Simulation summary

Br4 Hg1 Na2 [Cmmm]; LDA (remark: doubtful); mh* (harmonic average over directions) 1.345 m0
Cs1 In1 O2 [R-3m]; r2SCAN; enthalpy of formation -1.66 eV per atom
LiYC [F-43m]; PBEsol (remark: without LO-TO splitting); maximum zone-center phonon frequency (no LO-TO splitting) 444 cm⁻¹
MgTiIrIn [F-43m]; N12 (remark: doubtful); orientationally averaged electronic relative permittivity εr,∞ 22.47; mean long-wavelength refractive index 4.740
S1 Se1 Zr1 [P2/m]; r2SCAN+SOC; calculated E_gap 0.64 eV [experiment: S1 Se1 Zr1 (P-3m1): band gap 1.46 eV (single crystal, n-type, approximate)]
Pt1 S4 Se2 Sn2 [C2/m]; r2SCAN (remark: doubtful: it includes the strain energy of another functional's geometry); enthalpy of formation -0.51 eV per atom
double perovskite MgLa2GeO6, at 20 GPa; PBE0; atomic volume 10.6 Å³ per atom
Zn4SnSiO8 [I-4]; r2SCAN; highest phonon frequency at q = 0 for the cell used in the calculation 867.7 cm⁻¹
Cs2 Ge1 Hg1 Se4 [I-42m]; PBEsol; Debye temperature from elastic constants 131.7 K
Ag2 Cu1 Mg1 [I4/mmm]; r2SCAN; near-Fermi-level density of states (DOS, window half-width ≈ 0.2 eV) 0.282 states/eV per atom; ⟨vF⟩ 12.74 10⁵ m/s
ordered In0.8Ga0.2P0.8Sb0.2 [R3m]; r2SCAN+D3(BJ); enthalpy of formation -0.28 eV per atom
In1 P4 Sn1 Tl1 Zn1 [I-4]; PBEsol; polycrystalline shear wave velocity 2.520 km s⁻¹; Debye temperature from elastic constants 289.1 K
TiRhAs [P-62m]; r2SCAN; atomic volume 15.0 Å³ per atom [experiment: TiRhAs (Pnma): volume 14.88 Å³/atom (diffraction)]
P2 Si1 Ti1 [Pm], on the lattice of ZrSiP2; PBEsol; mean distance to the closest neighbouring atom 2.383 angstrom; ⟨d⟩ from the Ti site to its 9 NNs 2.725 angstrom
Au2 O2 Sr1 [I41/amd]; HSE06; mass per unit volume 9.580 g/cc; mean distance to the closest neighbouring atom 2.109 angstrom; lattice parameter along the a axis 5.917 angstrom; unit cell dimension c 10.17 angstrom; ⟨d⟩ from the Au site to its 2 NNs 2.030 angstrom
As1 Lu1 O1 Zn1 [R-3m]; PBEsol; average electron effective mass 0.24 m0
InPb [P4/mmm], on the lattice of InSn; SevenNet-0 (machine-learned potential) (remark: without LO-TO splitting); maximum zone-center phonon frequency (no LO-TO splitting) 75 cm⁻¹
Sb2SSe2 [C2/m]; MS1 (remark: doubtful: it includes the strain energy of another functional's geometry); enthalpy of formation -0.18 eV per atom
rock-salt strontia, +3.6% shear strain between [001] and [110]; WC; strain energy 3.720 meV atom⁻¹; shear stress τ 1.974 GPa
niobium subcarbide [P-3m1]; rSCAN; atomic volume 14.1 Å³ per atom
GaIn4As5 [Imm2]; PET-OMat-S (machine-learned potential); polycrystalline shear wave velocity 2.264 km s⁻¹; Debye temperature from elastic constants 245.9 K
Hf2 Mo3 Pt1 [R-3m]; PET-OMAD-S (machine-learned potential); C44 89.94 GPa; VRH Poisson's ratio 0.305; longitudinal sound speed in the polycrystalline material 4.931 km s⁻¹; polycrystalline shear wave velocity 2.611 km s⁻¹; Debye temperature from elastic constants 336.2 K
Cs2Na2SeIBr [I4mm]; PBEsol; C33 5.51 GPa; C44 2.12 GPa; VRH Poisson's ratio 0.282; longitudinal sound speed in the polycrystalline material 2.025 km s⁻¹; polycrystalline shear wave velocity 1.116 km s⁻¹; Debye temperature from elastic constants 104.6 K
ordered Na0.5Li0.5InSe2 [I-4]; LDA; enthalpy of formation -0.79 eV per atom